SbCl5 (P63/mmc): theory against experiment

Volume: calculated: MACE-MPA-0+D3(BJ) (machine-learned potential) 30.78 Å³/atom; PET-OMAD-S+D3(BJ) (machine-learned potential) 28.7 Å³/atom; r²SCAN+D4 31.4 Å³/atom; PBE+D3 31.74 Å³/atom; DFT-LDA 28.05 Å³/atom; HSEsol 34.84 Å³/atom; HSE06+D3 33.05 Å³/atom; r²SCAN+rVV10 30.64 Å³/atom; r²SCAN+D3(BJ) 30.66 Å³/atom; rev-vdW-DF2 31.21 Å³/atom; optB86b-vdW 31.05 Å³/atom | experiment: 31.50 Å³/atom (diffraction); 32.43 Å³/atom (diffraction)
Lattice constant c: calculated: HSE06+D3 8.034 Å | experiment: 8.01 Å (hexagonal); 7.94 Å (diffraction)
Lattice constant a: calculated: HSE06+D3 7.55 Å | experiment: 7.49 Å (diffraction); 7.414 Å (diffraction)